Calculated properties

We ran DFT-LDA on VRh<sub>3</sub> in Pm-3m, No. 221 (-1.2% uniaxial deformation along [001]) and found that its V/N is 13.0 Å³ per atom. Experiment gives unstrained VRh3 (Pm-3m) a volume of 13.55 Å³/atom (diffraction).

When Sn<sub>2</sub>PbGeSe<sub>2</sub>Te<sub>2</sub> in Pm, No. 6 (under biaxial strain of +1.6% in the (001) plane) is calculated with DFT-LDA, the V/N is 27.9 Å³ per atom.

When potassium fluoroselenite (KSeO<sub>2</sub>F) in P2<sub>1</sub>/m, No. 11 (-0.8% uniaxial deformation along [100]) is calculated with HSE06 hybrid DFT, the V/N is 19.3 Å³ per atom.

We ran TM on BaMgPt<sub>2</sub>Zn in I-4m2, No. 119 and found that its V/N is 21.2 Å³ per atom.

We ran optB88-vdW on VMoS<sub>4</sub> in Amm2, No. 38 and found that its V/N is 17.8 Å³ per atom.

When RbAuSeO<sub>2</sub> in C2/c, No. 15 is calculated with MACE-MPA-0 (machine-learned potential) (remark: doubtful: it relaxed to a cell whose proportions differ from the given one's by over 8%), the V/N is 26.3 Å³ per atom.

When RhCu<sub>5</sub> in P4/mmm, No. 123 is calculated with r2SCAN meta-GGA, the V/N is 11.9 Å³ per atom.

When Ga2AlN2Sb in Cm is calculated with HSE06 hybrid DFT, the V/N is 15.1 Å³ per atom.

When C15b Laves phase MgSnCu<sub>4</sub> is calculated with r2SCAN meta-GGA, the V/N is 14.2 Å³ per atom.

When Al<sub>2</sub>NP in P-4m2, No. 115 is calculated with PET-OMat-S (machine-learned potential), the V/N is 15.0 Å³ per atom.

When Sr4Te2BrCl3 in Cm is calculated with HSE06+D3(BJ), the V/N is 31.4 Å³ per atom.

When Sr<sub>2</sub>CN<sub>2</sub>ClBr in Cm, No. 8 is calculated with DFT (PBEsol), the V/N is 21.5 Å³ per atom.

When Pt2AgZn in P4/mmm is calculated with AM05, the V/N is 14.8 Å³ per atom.

When PdAlSn in F-43m is calculated with DFT-LDA, the V/N is 19.2 Å³ per atom.

When Sc<sub>4</sub>InYN<sub>6</sub> in C2/m, No. 12 is calculated with r2SCAN+D3(BJ)+SOC, the V/N is 12.0 Å³ per atom.

When zinc-blende CdSe in F-43m (-2% biaxial strain in the (110) plane) is calculated with PET-OMat-S (machine-learned potential), the V/N is 29.3 Å³ per atom. As measured, unstrained CdSe (P63mc) has a volume of 28.05 Å³/atom (diffraction).